{"compound": "sillimanite (Al₂SiO₅)", "system": "temperature: 300", "method": "Boltzmann equation in PET-MAD, on a structure that the potential relaxed and DFT didn't", "MLIP-BTE fraction of phonon thermal conductivity arising from intermode tunneling at 300 K [%]": 4.67, "proportion of heat-carrying phonon scattering due to 4-phonon interactions at 300 K (Peierls-Boltzmann equation, machine-learning force field) [%]": 6.4, "Λ50 at 300 K (phonon BTE, MLIP) [nm]": 42.3, "a-axis lattice thermal conductivity at 300 K (BTE, machine-learned potential) [W m-1 K-1]": 14.29, "b-axis lattice thermal conductivity at 300 K (machine-learned interatomic potential, phonon BTE) [W m-1 K-1]": 13.99, "c-axis lattice thermal conductivity at 300 K from the Boltzmann transport equation with a machine-learned potential [W m-1 K-1]": 24.78, "expt.": "thermal conductivity 9.11 W/(m K) (sillimanite, 298 K), thermal conductivity 9.09 W/(m K) (sillimanite, polycrystal, 298 K)"}
{"compound": "Zn₂PI", "space_group": "Pna2₁", "method": "r²SCAN+rVV10", "cell volume per atom [A^3/atom]": 25}
{"compound": "MgPt₂O₄", "space_group": "P4₂/mmc", "method": "r2SCAN meta-GGA", "ΔHf [eV per atom]": -1.0}
{"compound": "CaTa₂Si₄O₁₄", "space_group": "Pmc2₁", "method": "HSE06 hybrid DFT", "calculated lowest direct bandgap [eV]": 5.58}
{"compound": "B2 NiAl", "system": "(1 1 0) surface plane, no spin", "method": "r2SCAN meta-GGA", "γ_surf [J/m²]": 1.8}
{"compound": "Tl₄Si₂Te₅Se", "space_group": "P2₁", "method": "HSE06 hybrid DFT", "calculated band gap [eV]": 1.1}
{"compound": "Mg₂PtHg", "space_group": "Fm3̄m", "system": "(1 0 0) surface plane, another cut", "method": "r2SCAN meta-GGA", "γ_surf [J/m²]": 1.1}
{"compound": "RaSrCu4O8", "space_group": "Pmmm", "method": "r2SCAN meta-GGA", "lattice thermal conductivity along the most conductive direction at 300 K (BTE, r2SCAN) [W m-1 K-1]": 21.46}
{"compound": "ScZrN₂", "space_group": "P4/mmm", "method": "r2SCAN meta-GGA", "logarithmic moment ω_log of the Eliashberg spectral function at the r2SCAN level [meV]": 34.5, "r2SCAN London penetration depth λL in the clean limit [nm]": 41, "ξ_clean (r²SCAN) [nm]": 212, "relative spread of the superconducting gap Δk across the Fermi surface in r2SCAN [%]": 144, "r2SCAN product λ⟨ω²⟩ of EPC constant and mean square phonon frequency [meV²]": 988}
{"compound": "AgHg2GaTe4", "space_group": "I-4", "method": "HSE06+D3", "cell volume per atom [A^3/atom]": 31}
{"compound": "Mo₂Pt", "space_group": "Cmcm", "system": "(3 1 0) surface plane", "method": "r2SCAN meta-GGA", "work function φ [eV]": 4.6}
{"compound": "wurtzite AlP", "space_group": "P6₃mc", "system": "(213̄0) surface plane", "method": "r2SCAN meta-GGA", "γ_surf [J/m²]": 0.9}
{"compound": "NiPb2", "space_group": "P42/mnm", "method": "r2SCAN meta-GGA", "width of the photon-energy interval showing hyperbolic behaviour [eV]": 0.00, "chroma C*": 2, "color coordinate L*": 84, "a* value": -1, "CIELAB yellow-blue coordinate b*": -1, "lowest plasma energy ħω_p over all polarisations [eV]": 5.15}
{"compound": "InO", "space_group": "Pbca", "method": "r2SCAN meta-GGA", "compression modulus [GPa]": 36}
{"compound": "Pb3BiNiNb3O13", "space_group": "P1", "system": "temperature: 300", "method": "Boltzmann equation in r²SCAN", "mean phonon Γ/ω (r2SCAN, 300 K) [%]": 5.1, "relative coherence contribution to the lattice thermal conductivity at 300 K (r2SCAN) [%]": 55}
{"compound": "CrZrV₂O₆", "space_group": "R3", "method": "r2SCAN meta-GGA", "degree of cancellation of the positive thermal expansivity contribution by negative-γ phonon modes at T = 300 K (r2SCAN meta-GGA) [%]": 4, "orientationally averaged coefficient of linear thermal expansion αL at 300 K from fully quasiharmonic r²SCAN calculations [10⁻⁶/K]": 5.2}
{"compound": "Cu₂Zn₂Ga", "space_group": "P3̄m1", "system": "spin-orbit: if heavy", "method": "phonons alone in r²SCAN, at 300 K", "phonon-limited electrical resistivity at 300 K [uOhm cm]": 6.44, "electron λ_mfp (300 K, r2SCAN, any SOC correction applied) [nm]": 17.5}
{"compound": "Sc₃AlB₄N₂", "space_group": "R3̄m", "method": "r2SCAN meta-GGA", "cell volume per atom [A^3/atom]": 10}
{"compound": "Cu₁₂MgAl₃S₁₅Cl", "space_group": "R3m", "method": "r2SCAN meta-GGA", "reflectance contrast between polarisations at 555 nm [points]": 9}
{"compound": "LuInS2", "space_group": "R-3m", "system": "temperature: 300, bands: hse06, carriers: electrons, doping: 19", "method": "AMSET without the carriers' screening of phonons (r²SCAN's bands fitted to HSE06's, with spin-orbit coupling)", "relative contribution of polar optical phonons to electron scattering in the pure crystal at 300 K [%]": 79, "polar optical phonon scattering rate of electrons in the pure crystal at 300 K [per ps]": 187.7, "AMSET thermopower at n = 10¹⁹ cm⁻³ and T = 300 K [μV K⁻¹]": -339}
{"compound": "α-Li₂IrO₃", "method": "r²SCAN+rVV10", "compression modulus [GPa]": 139, "expt.": "bulk modulus 106 GPa (single crystal, synchrotron single-crystal XRD to 3.8 GPa)"}
{"compound": "Sc₄GeAs₃", "space_group": "Cmmm", "method": "r2SCAN meta-GGA", "cell volume per atom [A^3/atom]": 21}
{"compound": "Ca₃BeO", "space_group": "Pm3̄m", "system": "(2 1 1) surface plane", "method": "r2SCAN meta-GGA", "γ_surf [J/m²]": 0.8}
{"compound": "Ag₂CdGeTe₄", "space_group": "Pc", "method": "derived from AMSET without the carriers' screening of phonons (r²SCAN's bands fitted to HSE06's, with spin-orbit coupling), and from the phonons' Boltzmann equation (r²SCAN)", "figure of merit zT at 900 K and optimal hole doping, with κl scaled from its 300 K value": 2.20}
{"compound": "Li₂NiSn", "space_group": "F4̄3m", "system": "spin-orbit: if heavy", "method": "the Boltzmann equation for a metal (on r²SCAN's electron-phonon coupling, with PBEsol's spin-orbit correction)", "phonon-limited electrical resistivity at 300 K [uOhm cm]": 7.60, "r2SCAN electron-phonon resistivity at 300 K in the lowest-resistivity direction, including any SOC correction [uOhm cm]": 7.60, "ratio of worst-direction to best-direction resistivity in r2SCAN, after any SOC correction": 1.00, "electron λ_mfp (300 K, r2SCAN, any SOC correction applied) [nm]": 11.9, "electron transport relaxation time τtr at 300 K (Drude model, r2SCAN, incl. any SOC correction) [fs]": 15.1, "electrical resistivity of a square nanowire 8 nm wide at 300 K (r2SCAN, with any SOC correction) [uOhm cm]": 18.4}
{"compound": "Ta₂NiS₆", "space_group": "P3̄m1", "method": "r²SCAN+rVV10", "compression modulus [GPa]": 51}
{"compound": "BaCu2O4", "space_group": "Cmmm", "method": "r²SCAN+U", "calculated lowest direct bandgap [eV]": 1.49}
{"compound": "Tl2Pb2O3", "space_group": "I213", "method": "rev-vdW-DF2", "calculated band gap [eV]": 2.0}
{"compound": "2H-MoSe₂", "space_group": "P6₃/mmc", "method": "DD-RSH-CAM with spin-orbit coupling", "calculated DD-RSH-CAM minimum direct gap minus fundamental gap [eV]": 0.36}
{"compound": "WO", "space_group": "Cccm", "method": "r²SCAN+U", "magnetic moment [μ_B/atom]": 0.0}
{"compound": "SbAs", "space_group": "P6₃mc", "method": "r²SCAN+D4", "magnetic moment [μ_B/atom]": 0.0}
{"compound": "Hf₂InC MAX phase", "method": "r2SCAN meta-GGA", "ΔHf [eV per atom]": -0.8}